orthorhombic BaCeO3 (Pnma): theory against experiment

Debye temperature
- calculated, r²SCAN: 367 K
- measured: 365 K (polycrystal, calorimetric, adiabatic calorimetry)

Density
- calculated, HSE: 6.39 g/cm³
- calculated, r2SCAN+U: 6.3 g/cm³
- calculated, GGA-PBE: 6.21 g/cm³
- calculated, r²SCAN: 6.3 g/cm³
- measured: 6.355 g/cm³ (perovskite type, X-ray cell volume)

Volume
- calculated, GGA-PBE: 17.42 Å³/atom
- calculated, HSE: 16.91 Å³/atom
- calculated, PET-OMat-S (machine-learned potential): 17.53 Å³/atom
- calculated, r2SCAN+U: 17.15 Å³/atom
- calculated, GGA-PBEsol: 16.74 Å³/atom
- calculated, r²SCAN: 17.15 Å³/atom
- measured: 17.01 Å³/atom (diffraction)